Computed values

niobium tantalum carbide (NbTaC) (space group #11) was studied in hybrid DFT (HSE06), where its calculated energy gap equals 0.00 eV. the Nb-Mo compound Nb5Mo3 (space group #123) (-2% biaxial strain parallel to (100)) was studied in DFT (r2SCAN), where its c equals 12.75 Å, its mass per unit volume equals 9.425 g/cm^3, its mean nearest-neighbour distance equals 2.755 Å, its minimum distance from Mo to its nearest neighbors equals 2.745 Å, its distance from molybdenum to the furthest atom in its first coordination sphere equals 2.781 Å and its strain perpendicular to the (100) plane equals 1.563 %. Within DFT (r2SCAN), ZnAg2SiS4 (space group #31) is found to have an effective mass of electrons of 0.23 m₀. Within HLE16, magnesium cadmium hafnium oxide (Mg5CdHfO8) (space group #71) is found to have a calculated energy gap of 4.42 eV. the Pd-Au-Al compound Pd2AuAl (space group #123) was studied in PET-OMAD-S (machine-learned potential), where its formation energy per atom equals -0.63 eV/atom. Within evGW0@r²SCAN, NaLiSrSiO4 (space group #82) is found to have a calculated energy gap of 7.50 eV. ordered NaScSe0.5Te1.5 (space group #5) was studied in DFT (PBEsol), where its volume equals 33.0 A^3/atom. Within PBEsol+D3(BJ), SrGa2P2 (space group R-3m) (remark: without LO-TO splitting) is found to have a maximum zone-center phonon frequency (no LO-TO splitting) of 321 cm^-1. Within DFT (LDA), ScGaSb2Te6 (space group #160) is found to have a formation energy per atom of -0.40 eV/atom. Within DFT (r2SCAN), lanthanum lutetium oxide (La3LuO6) (space group #156) is found to have a lowest optical-branch frequency at the BZ center (negative for an imaginary mode) of 58.22 cm^-1. Within DFT (PBEsol), sodium cadmium antimonide (NaCdSb) (space group #129) is found to have a C33 of 49.88 GPa, a C44 of 10.64 GPa, a Voigt-Reuss-Hill Poisson ratio ν_VRH of 0.320, a v_L (polycrystal) of 2.989 km s⁻¹, a polycrystalline transverse sound velocity of 1.538 km s⁻¹ and an elastic Debye temperature θ_D of 171.3 K. Measurements on NaCdSb (Pnma) find a longitudinal speed of sound of 2.836 km/s (ceramic, measured speed of sound) and a transverse speed of sound of 1.564 km/s (ceramic, measured speed of sound). Within DFT (PBEsol), ordered ZnS0.2Se0.8 (space group #160) (remark: without LO-TO splitting) is found to have a maximum zone-center phonon frequency (no LO-TO splitting) of 315 cm^-1.